First-principles data

MnFe2ZnN (space group P4/mmm), -1% biaxial strain in the (110) plane; GGA-PBEsol; atomic volume: 10.1 Å^3/atom
orthorhombic PtSi (space group Pnma); r2SCAN+SOC; atomic volume: 15.0 Å^3/atom; vs experiment: volume = 14.79 Å³/atom (diffraction)